First-principles data

Q: What does r²SCAN+rVV10 give for Ti2WO7 (P21)?
A: The net magnetic moment is 0.00 μB per atom.

Task: estimate the r2SCAN result for K2SnTe3 (C2/m).
Answer: volume 45.2 Å³ per atom
As measured, K2SnTe3 (Cmce) has a volume of 36.01 Å³/atom (170 K, diffraction).

Q: What does r²SCAN+rVV10 give for RuNF2 (P-1)?
A: The net magnetic moment is 0.00 μB per atom.

Task: estimate the r²SCAN+DMFT at 600 K with J = 0.1 eV and a fixed double counting, paramagnetic result for HfTi2Nb5Se12 (P321) (j: 0.1, double counting: fixed, bands: r2scan, kelvin: 600).
Answer: paramagnet's gap by DMFT 0.0 eV, paramagnet's largest lasting local moment along one axis by DMFT 0.61 μB and largest instantaneous local moment along one axis by DMFT 1.59 μB

Q: What does r²SCAN+U give for Ba2MnF7 (P21)?
A: The formation energy is -3.65 eV per atom.

Task: estimate the r²SCAN+U result for Cd2VSbO6 (P21/c).
Answer: volume 11.5 Å³ per atom

Q: What does PBEsol give for the (30-2) surface plane of Fe7Co3Al10 (P2/m)?
A: The surface energy is 2.30 J/m².

Task: estimate the r2SCAN result for V2NiCu (I4/mmm).
Answer: density 7.70 g/cm³, energy above competing phases 107 meV/atom, cohesive energy 4.50 eV/atom and states at Fermi level 0.85 per eV per atom

Task: estimate the r²SCAN+U result for MnFeZr2O5N (P31m).
Answer: magnetisation with spins free to turn 0.00 T and net moment per magnetic atom with spins free to turn 0.00 μB

Q: What does HSE06 give for Zn3Fe2GeS8 (Pc)?
A: The calculated least direct gap is 2.41 eV, the density is 3.53 g/cm³ and the energy above competing phases is 57 meV/atom.

Q: What does r2SCAN give for Mn4SiSe2 (I4/mmm)?
A: The formation energy is -0.56 eV per atom.

Q: What does r²SCAN+rVV10 give for Ag2InSbO6 (P-1)?
A: The volume is 12.8 Å³ per atom.

Q: What does Boltzmann equation in PET-OMat, on a structure that the potential relaxed and DFT didn't give for CsFeSiO4 (Pmc21) (temperature: 300) (remark: without scattering by spins)?
A: The mean lattice thermal conductivity at 300 K by the Boltzmann equation in a learned potential is 1.39 W/(m K), the lattice thermal conductivity in its best direction at 300 K by the Boltzmann equation in a learned potential is 2.46 W/(m K), the lattice thermal conductivity in its worst direction at 300 K by the Boltzmann equation in a learned potential is 0.74 W/(m K), the ratio of the best direction's lattice thermal conductivity to the worst's at 300 K by the Boltzmann equation in a learned potential is 3.34, the mean lattice thermal conductivity with one isotope of each element at 300 K by the Boltzmann equation in a learned potential is 1.40 W/(m K) and the lattice thermal conductivity along a at 300 K by the Boltzmann equation in a learned potential is 0.74 W/(m K).

Task: estimate the r2SCAN result for PtGeF6 (Fm-3m).
Answer: formation energy -1.92 eV per atom

Q: What does r²SCAN+U give for Fe2O(PO4) (I41md)?
A: The volume is 11.3 Å³ per atom.
When Fe2O(PO4) (I41/amd) is measured, the volume is 11.13 Å³/atom (17 K, diffraction).

Task: estimate the HSE06 result for Sr5GeP2 (Pnma).
Answer: formation energy -0.94 eV per atom

Task: estimate the r²SCAN+rVV10 result for Li3Ba2EuBi3 (P63/mcm).
Answer: shear modulus 25.4 GPa and Young's modulus 60 GPa

Q: What does r2SCAN give for CaAl5P3 (P21/c)?
A: The density is 2.43 g/cm³, the energy above competing phases is 75 meV/atom, the cohesive energy is 3.95 eV/atom and the states at Fermi level is 0.15 per eV per atom.

Q: What does r²SCAN+rVV10 give for CaBi2O4 (C2/m)?
A: The net magnetic moment is 0.00 μB per atom.

Q: What does r2SCAN give for arsenolite (As4O6)?
A: The bulk modulus is 9 GPa.
Measurements on it find a bulk modulus of 10.78 GPa (high-pressure XRD).

Task: estimate the r2SCAN result for InGe (P21/m).
Answer: density 6.17 g/cm³ and states at Fermi level 0.24 per eV per atom

Task: estimate the r²SCAN+rVV10 result for TiSe2 (R-3m) (element: Mg).
Answer: mean binding energy of Mg in the voids 1.23 eV, mean voltage on filling with Mg 0.62 V, swelling on filling with Mg 16.2 % and energy above rivals once filled with Mg 118 meV per atom

Task: estimate the r2SCAN result for V4Co2BeB12 (Immm).
Answer: bulk modulus 286 GPa

Task: estimate the a Pourbaix diagram (r²SCAN, with tabulated energies of ions and oxides) result for Ti2BC (C2/m) (pH: 7).
Answer: driving force to decompose in water at pH 7 and 1.23 V 6.42 eV per atom, share of its atoms other than O and H that dissolve or leave as gas at pH 7 and 1.23 V 50 % and volume of the solids with oxygen that it turns into at pH 7 and 1.23 V, over its own 1.5

Task: estimate the r2SCAN result for RuOs2Ir (Amm2).
Answer: density 20.04 g/cm³, cohesive energy 7.38 eV/atom and states at Fermi level 0.801 per eV per atom

Q: What does PBEsol+DMFT at 600 K with a fixed double counting, paramagnetic give for LiFe3Ni3SiP3 (P-6m2) (double counting: fixed, kelvin: 600)?
A: The paramagnet's gap by DMFT is 0.0 eV, the mass enhancement by DMFT is 2.00, the electronic heat capacity coefficient γ by DMFT, per formula unit is 72.8 mJ/(mol K²), the paramagnet's largest lasting local moment along one axis by DMFT is 0.80 μB and the largest instantaneous local moment along one axis by DMFT is 1.88 μB.

Task: estimate the r²SCAN+U+rVV10 result for VSeF2 (P21/c).
Answer: largest atomic moment 1.55 μB, magnetisation 0.00 T and lead of parallel spins over the best other order -17 meV per magnetic atom

Task: estimate the r²SCAN+rVV10 result for Cu3SnO5 (P21).
Answer: volume 10.7 Å³ per atom

Q: What does r²SCAN+rVV10 give for InTe2 (C2/m)?
A: The net magnetic moment is 0.00 μB per atom.

Task: estimate the HSE06 result for SnCl2 (Fm-3m).
Answer: calculated band gap 3.56 eV
Measurements on SnCl2 (Pnma) find a band gap of 3.9 eV (300 K, diffuse reflectance).

Q: What does r²SCAN+rVV10 give for La2Sn2O5 (P-4m2)?
A: The net magnetic moment is 0.00 μB per atom.

Q: What does r²SCAN+U give for CuZnMnGaO4 (I-4)?
A: The volume is 12.2 Å³ per atom.